{"formula": "GeInS₄Y", "sg": "P2₁, monoclinic", "case": "neutral Y-on-In antisite defect, simulation box of 28 atoms", "xc": "DD-RSH-CAM", "theoretical maximum bandgap in the neighbourhood of the Fermi energy [eV]": 2.027, "theoretical energy gap between occupied and unoccupied states [eV]": 2.027}
{"formula": "InO₃Y", "sg": "P6₃cm, hexagonal", "case": "Pt at the In position, 1 of 6 replaced", "xc": "MS0", "remark": "doubtful", "theoretical maximum bandgap in the neighbourhood of the Fermi energy [eV]": 1.162, "experiment": "undoped InO3Y (P63cm): band gap = 3.8 eV (powder, diffuse reflectance edge)"}
{"formula": "CaF₂", "sg": "Fm3̄m, cubic", "xc": "r2SCAN", "theoretical maximum bandgap in the neighbourhood of the Fermi energy [eV]": 8.032, "theoretical energy gap between occupied and unoccupied states [eV]": 8.032, "experiment": "optical gap = 11.11 eV (single crystal, synchrotron normal-incidence reflectance)"}
{"formula": "ReSi5N8", "sg": "P1", "case": "close pair", "xc": "AK13", "theoretical maximum bandgap in the neighbourhood of the Fermi energy [eV]": 0.969, "theoretical energy gap between occupied and unoccupied states [eV]": 0.969}